{"compound": "MnNbP", "space_group": "Pnma", "experimental value": "ordered moment 1.2 μB (for Mn)", "method": "r²SCAN", "maximum local moment m_max [μB]": 2.48, "magnetic polarization J [T]": 0.00, "spin polarization ratio at the Fermi energy (absolute value) [%]": 0.00, "E(lowest non-FM order) − E(FM) [meV per magnetic atom]": -95}
{"compound": "LiInS", "space_group": "P4/nmm", "method": "r²SCAN+rVV10", "ΔHf [eV atom⁻¹]": -0.84}